crystal, symmetry, system, method, remark, result, experiment
VS2, -, "nanosheet, uniaxial ε = +1.5% along the shortest lattice translation", DFT-LDA, -, computed Eg 0.00 eV, -
orthorhombic NbVO4, "Cmmm, no. 65", -, r2SCAN meta-GGA, -, DOS within ~0.2 eV of EF 0.406 states/eV per atom; spin polarisation of the electronic states near the Fermi level 82.56 %; maximum local spin moment 1.628 μB, -
WSeTe, -, "nanosheet, in-plane strain: +3%, biaxial", DFT (PBEsol), without LO-TO splitting, ω_max(Γ) 274 cm^-1, -
monoclinic ordered In0.4Ga0.2Al0.4P, "Cm, no. 8", under biaxial strain of -3% in the (001) plane, DFT (PBE), -, computed Eg 1.30 eV, -
orthorhombic Cr2HgO5, "Cmcm, no. 63", -, r2SCAN meta-GGA, -, net magnetic moment μ 0.00 μ_B/atom, -
orthorhombic PdZrSi4, "Amm2, no. 38", -, DFT (PBEsol), -, mass per unit volume 5.614 g cm⁻³; mean NN distance 2.565 Å; a-axis length 3.696 Å; lattice constant b 3.768 Å; lattice constant c 13.16 Å; mean Pd-site bond distance (CN = 10) 2.674 Å, -
hexagonal MoTiN2, "P-6m2, no. 187", "P-6m2 chemical order, 12% hetero-pairs", DFT-LDA, -, DOS within ~0.4 eV of EF 0.439 states/eV per atom, -
MnZnCl2Br2, C2/m, -, rVV10, without LO-TO splitting, ω_max(Γ) 232 cm^-1, -
monoclinic Ga3P2As, "Cc, no. 9", under biaxial strain of -3% in the (001) plane, GFN1-xTB (tight binding), -, E_strained − E_unstrained 19.27 meV atom⁻¹; ⟨σ∥⟩ (tension positive) -4.761 GPa, -
trigonal ZrSi5C6, "P3m1, no. 156", -, GFN1-xTB (tight binding), -, directional harmonic mean hole mass ⟨1/mh*⟩⁻¹ 1.247 m_0; c11 350.1 GPa; c12 111.8 GPa; c13 78.85 GPa; c33 347.3 GPa, -
cubic TaCdO3, "Pm-3m, no. 221", -, SevenNet-0 (machine-learned potential), -, bulk modulus B 173 GPa, -
monoclinic ordered In0.75Ga0.25Se0.625S0.375, "Pm, no. 6", "-2.4% (001) biaxial strain, out-of-plane dimension fixed", PBE+D3(BJ), -, directional harmonic mean hole mass ⟨1/mh*⟩⁻¹ 0.257 m_0; E_strained − E_unstrained 9.955 meV atom⁻¹; ⟨σ∥⟩ (tension positive) -2.517 GPa, -
InAl3O6, Cm, +1.6% biaxial strain in the (010) plane, r2SCAN meta-GGA, -, maximum distance from O to its first-shell neighbors 2.190 Å; strain component in the direction normal to (010) -0.844 %, -
orthorhombic Co3Ir3MoTa, "Amm2, no. 38", -, DFT (PBE), doubtful: it includes the strain energy of another functional's geometry, enthalpy of formation -0.29 eV atom⁻¹, -
hexagonal Bi2Hf3S3, "P-62m, no. 189", -, DFT (PBE), -, mass per unit volume 8.942 g cm⁻³; mean NN distance 2.649 Å; a-axis length 7.339 Å; lattice constant c 4.179 Å; mean Bi-site bond distance (CN = 6) 3.091 Å, -
LiZrNbAg, Pmm2, -, PBEsol+D3(BJ)-ATM, -, DOS within ~0.2 eV of EF 0.847 states/eV per atom, -
LiTaO3, P4/mbm, -, r2SCAN meta-GGA, doubtful: it includes the strain energy of another functional's geometry, enthalpy of formation -2.87 eV atom⁻¹, "LiTaO3 (hexagonal, R3c): formation enthalpy = -1419.2 kJ/mol (298 K)"
trigonal VAlC2, "P3m1, no. 156", -, DFT (PBE), -, a-axis length 3.379 Å; lattice constant c 9.224 Å; mass per unit volume 3.711 g cm⁻³; mean NN distance 1.939 Å; smallest first-neighbour distance of aluminum 1.959 Å; maximum distance from Al to its first-shell neighbors 2.151 Å, -
cubic TiSiO4, "F-43m, no. 216", -, rigid-ion Morse (force field), without LO-TO splitting, ω_max(Γ) 1057 cm^-1, -
tetragonal SnPbC2, "P-4m2, no. 115", -, DFT-LDA, -, bulk modulus B 110 GPa, -
M'-TaYO4, -, at p = 2.5 GPa, BLYP, -, computed Eg (direct) 4.272 eV, TaYO4 (C2/c) at ambient pressure: band gap = 5.0 eV (transmittance)
BaReO3, P63mc, "+2% biaxial strain in the (0001) plane, other dimensions held", PET-OMAD-S (machine-learned potential), -, E_strained − E_unstrained 4.729 meV atom⁻¹; ⟨σ∥⟩ (tension positive) 2.292 GPa, -
KCr8O13, R-3, -, PBE+U, -, net magnetic moment μ 1.04 μ_B/atom, -
Ti3CoSi4, Pm, -, MACE-MPA-0 (machine-learned potential), -, Voigt–Reuss–Hill shear modulus 71.49 GPa; Young's modulus (Voigt–Reuss–Hill average) 184.3 GPa; isotropic Poisson ratio (VRH) 0.289; vL (polycrystal) 7.151 km s⁻¹; transverse elastic wave velocity in the polycrystal 3.897 km s⁻¹; Debye characteristic temperature from elastic data 538.4 K, -